Computed values

Compound, Space group, System, experiment, Theory, Computed energy gap [eV]
monoclinic Ti2V2C3, "C2/m, no. 12", -, -, HSE12s, 0.00
rhombohedral SrCaNCl, "R3m, no. 160", -, -, revTPSS, 2.14
hexagonal BaSr2Ag6, "P6/mmm, no. 191", -, -, r²SCAN, 0.00
tetragonal Pb3SeTe2, "P4/nmm, no. 129", "(001)-oriented surface, 18.8-Å-thick slab", -, r²SCAN, 0.97
SrCaAuAg, -, "(110) slab, approximately 8 Å thick, with Zn on the outermost Ag sites", -, HISS, 0.00
HfZr2S6, P-31m, "sheet, 2 layers", -, HLE17, 1.53
Nb6Mo5Cu, Immm, "(001) surface, 6.7 Å film", -, HSE06, 0.00
Mg3Au2In, P4/mmm, "(101) surface, 6.3 Å film", -, r²SCAN, 0.00
tetragonal Ni3In, "I4/mmm, no. 139", "(100)-oriented surface, 3.8-Å-thick slab", "bulk Ni3In (P63/mmc): band gap = 0 eV (a metal, no gap)", BEEF-vdW, 0.00
Ga3AlSeTe5, Cm, "(010) surface, 4.1 Å film", -, HISS, 2.62
tetragonal Nb5Mo4Ru, "P4/mmm, no. 123", "(110)-oriented surface, 4.5-Å-thick slab", -, r²SCAN, 0.00
hexagonal Sc3PtGa2Al3, "P-62m, no. 189", "(10-10)-oriented surface, 5.8-Å-thick slab", -, HSE12, 0.00
MgScCu2, P63/mmc, "(10-10) surface, 7.6 Å film", -, PBEsol, 0.00
SrPd2Si2, -, "(100) slab, approximately 8 Å thick, with Zn on the outermost Pd sites", -, vdW-DF-cx, 0.00
tetragonal Ti4Ru5Al, "P4/mmm, no. 123", "(101)-oriented surface, 11.9-Å-thick slab", -, HSE06, 0.00
rhombohedral RaSnF6, "R-3, no. 148", -, -, HISS+SOC, 8.66